Compound, Space group, Functional, Free-carrier plasma frequency [eV], √⟨v_F²⟩ [×10⁵ m/s], Product of resistivity and mean free path [×10⁻¹⁶ Ω m²], "ωp,min [eV]", Largest principal plasma frequency [eV], Resistivity–mean free path product along the best axis [×10⁻¹⁶ Ω m²], experiment
Ba3Ga4, "Immm, #71", DFT-r2SCAN, 2.01, 2.47, 32.9, 0.83, 2.81, 16.4, -
Sc3IrSi3, "C2/m, #12", DFT-r2SCAN, 2.35, 2.86, 27.1, 2.18, 2.57, 22.7, -
Nb2FeCo9, "P4/mmm, #123", DFT-r2SCAN, 3.37, 3.37, 16.4, 2.61, 3.70, 13.3, -
indium, "P63/mmc, #194", DFT-r2SCAN, 9.40, 14.9, 8.58, 9.06, 10.05, 7.93, In (I4/mmm): plasma energy 10.9 eV (unrestricted Drude plus two-Lorentz fit)
SrAg3Ga3, "R-3m, #166", DFT-r2SCAN, 3.93, 6.86, 23.8, 3.78, 4.20, 20.8, -
EuMnRhGe2, I-4m2, DFT-r2SCAN, 1.96, 1.96, 26.9, 1.70, 2.09, 24.2, -
ordered Hf0.5Ti0.5Pd2, "C2/m, #12", DFT-r2SCAN, 4.36, 4.90, 13.8, 3.69, 4.97, 10.2, -
Zr6RuGe2, "P-62m, #189", DFT-r2SCAN, 3.10, 2.51, 14.0, 2.62, 3.89, 9.42, -
SrCu3Si, "Imma, #74", DFT-r2SCAN, 3.81, 5.63, 20.3, 3.47, 4.35, 16.4, -
Sc6Ru5Cu, "Immm, #71", DFT-r2SCAN, 5.26, 5.81, 11.0, 5.23, 5.31, 10.7, -
YIr2P, I41/amd, DFT-r2SCAN, 2.89, 3.50, 22.4, 1.94, 3.26, 17.3, -
CuGaAl, "P4/nmm, #129", DFT-r2SCAN, 7.88, 11.6, 9.68, 7.29, 8.16, 9.04, -
vanadium diantimonide, "Fddd, #70", DFT-r2SCAN, 1.37, 2.14, 62.3, 0.71, 1.70, 42.0, -
SrNi6Zn6, "Immm, #71", DFT-r2SCAN, 3.63, 3.68, 14.9, 2.77, 4.67, 10.1, -
Pt6CuAl, "P4/mmm, #123", DFT-r2SCAN, 5.98, 4.46, 6.80, 5.88, 6.04, 6.73, -
LiLa2Ge4Si2, Cmmm, DFT-r2SCAN, 4.31, 7.67, 22.3, 1.94, 5.29, 16.1, -